Simulation summary

| compound | symmetry | case | functional | remark | atomic volume [Å3/atom] | measured |
|---|---|---|---|---|---|---|
| monoclinic Ir$_{2}$GeSi | P2$_{1}$ | (001) biaxial strain, ε = -1.5% | PET-MAD-S 1.6 (machine-learned potential) | - | 13.9 | - |
| chromatite (CaCrO$_{4}$) | - | (001) biaxial strain, ε = -0.75% | DFT (PBE) | - | 14.0 | unstrained CaCrO4 (I41/amd): volume = 13.89 Å³/atom (diffraction) |
| tetragonal ScGeSbTe$_{4}$ | I$\bar{4}$m2 | (001) biaxial strain, ε = +0.75% | PET-OMAD-S (machine-learned potential) | - | 29.8 | - |
| tetragonal ZrSi$_{2}$N$_{4}$ | I$\bar{4}$2d | - | DFT (LDA) | - | 10.2 | - |
| monoclinic Hf$_{2}$ZrS$_{6}$ | C2/m | (001) biaxial strain, ε = +0.5% | PBE+D3(BJ) | - | 21.8 | - |
| 2H-SiC | P63mc | at 10 GPa | DFT (r2SCAN) | - | 9.9 | SiC (P63mc) at ambient pressure: volume = 10.34 Å³/atom (diffraction) |
| cubic In | I$\bar{4}$3d | (001) biaxial strain, ε = -1% | DFT (r2SCAN) | - | 26.3 | unstrained In (I4/mmm): volume = 26.14 Å³/atom (diffraction) |
| orthorhombic WMoN$_{2}$ | Pmm2 | - | RPBE | - | 10.5 | - |
| tetragonal CdHgTe$_{2}$ | P$\bar{4}$m2 | at a pressure of 2 GPa | Stillinger-Weber (force field) | - | 32.4 | - |
| trigonal TiSnS | P3m1 | - | MACE-MPA-0 (machine-learned potential) | - | 19.9 | - |
| orthorhombic Ga$_{2}$PAs | Pmn2$_{1}$ | - | DFT (LDA) | - | 21.2 | - |
| orthorhombic Rb$_{2}$CaSnIBr$_{5}$ | Pmmm | - | DFT (PBEsol) | - | 38.4 | - |
| monoclinic Cd$_{3}$HgZn$_{2}$Te$_{6}$ | Cm | - | DFT (r2SCAN) | - | 33.0 | - |
| Au3Cu4 | Imm2 | -2% biaxial strain in the (001) plane | DFT (PBEsol) | - | 13.7 | - |
| orthorhombic SrInGe | Pnma | - | DFT (PBEsol) | - | 26.2 | - |
| NbMoAl6 | P-6m2 | at 2.5 GPa | MACE-MPA-0 (machine-learned potential) | - | 15.0 | - |
| cubic VRh$_{3}$ | Pm$\bar{3}$m | +0.8% uniaxial strain parallel to [001] | DFT (LDA) | - | 13.0 | unstrained VRh3 (Pm-3m): volume = 13.66 Å³/atom (diffraction) |
| tetragonal W$_{2}$TeO$_{9}$ | P4/mmm | - | DFT (PBEsol) | - | 13.7 | - |
| As2S3 | C2/m | - | SevenNet-l3i5+D3(BJ) (machine-learned potential) | - | 20.2 | As2S3 (P21/c): volume = 23.14 Å³/atom (diffraction) |
| W2Mo2S3Se5 | P3m1 | +0.8% biaxial strain in the (0001) plane | GFN1-xTB (tight binding) | - | 18.7 | - |
| GeC | Pm | +1% uniaxial strain along [100] | DFT (PBE) | - | 12.7 | - |
| TiZrO4 | Cmmm | - | SevenNet-0 (machine-learned potential) | - | 12.0 | - |
| CuZnCr4O8 | F-43m | - | PBE+U | - | 10.9 | - |
| monoclinic AlSc$_{2}$N$_{3}$ | C2/m | C2/m ordering, 50% unlike pairs | DFT (r2SCAN) | - | 10.5 | - |
| NbW2VSi5 | Cm | - | rev-vdW-DF2 | - | 14.2 | - |
| TiNiSi4 | Amm2 | at 4 GPa | PET-MAD-S 1.6 (machine-learned potential) | - | 12.6 | - |
| tetragonal Ba$_{2}$ZrTiO$_{6}$ | P4/mmm | - | DFT (PBEsol) | - | 13.6 | - |
| monoclinic GaAlO$_{3}$ | C2/m | - | PET-MAD-S 1.6 (machine-learned potential) | - | 10.0 | - |
| Ba2TiSnO6 | P4/mmm | -0.75% uniaxial strain along [100] | rigid-ion Morse (force field) | - | 13.4 | - |
| trigonal AlBP$_{2}$ | P3m1 | - | PBE+D3(BJ) | - | 14.0 | - |
| trigonal ZrSnSe$_{4}$ | P$\bar{3}$m1 | (0001) biaxial strain, ε = +1.2% | MACE-MPA-0+D3(BJ) (machine-learned potential) | - | 25.7 | - |
| triclinic Y$_{6}$CoBr$_{10}$ | P$\bar{1}$ | -2% uniaxial strain parallel to [100] | DFT (PBEsol) | doubtful: the cells may differ in a second way, such as a distortion that only some of them made, so their differences needn't come from the stated change | 29.5 | - |